Calculated properties

formula; space group; system; functional; computed VBM–CBM gap [eV]; experimental value
cristobalite-type germanium dioxide; No. 92; (001) surface plane, film 7.2 angstroms in thickness; PBE+D3; 2.08; bulk GeO2 (rutile, P42/mnm): band gap = 4.68 eV
Ti2NO; No. 166; (11-20) surface plane, film 9.0 angstroms in thickness; DFT (PBE); 0.00; -
magnesium oxide; No. 225; (001) surface plane, film 10.5 angstroms in thickness; PW91; 3.60; bulk MgO (Fm-3m): band gap = 7.7 eV (approximate)
InTeI; P21/c; -; r²SCAN+D3(BJ); 1.35; -
InGa5Te6; Cm; sheet, 2 layers; PBE0@PBE; 2.18; -
zinc chloride; No. 33; (100) surface plane, film 6.4 angstroms in thickness; PBE0@PBE; 6.70; -
ordered Mg0.5Cd0.5Se; No. 122; (110) surface plane, film 4.2 angstroms in thickness; r2SCAN meta-GGA; 2.91; -
ordered TiSi0.5Ge0.5; No. 187; (11-20) surface plane, film 7.0 angstroms in thickness; DFT-LDA; 0.00; -
SnPb3O4; No. 107; -; DFT-LDA; 0.86; -
TiO2-II; Pbcn; (010) surface, 11.0 Å film; HSE06 hybrid DFT; 4.11; TiO2 (Pbcn): band gap = 3.18 eV (powder, nanostructure, valence-loss EELS and UV-VIS diffuse reflectance)
HfSnSi2O8; No. 119; -; DFT (PBEsol); 2.87; -
D023 zirconium trialuminide; -; (100) surface plane, film 10.0 angstroms in thickness; DFT (PBEsol); 0.00; bulk ZrAl3 (tetragonal, I4/mmm): band gap = 0 eV (a metal, no gap)
ordered Mo0.75W0.25O3; No. 1; -; B3LYP; 3.16; -
In2PAs; R-3m; (11-20) surface, 3.9 Å film; MS2; 0.00; -
Sn2MgO3; No. 67; -; DFT-LDA; 0.00; -
B1 barium selenide; -; (001) surface plane, film 13.1 angstroms in thickness; PBE+rVV10L; 1.78; bulk BaSe (Fm-3m): band gap = 3.58 eV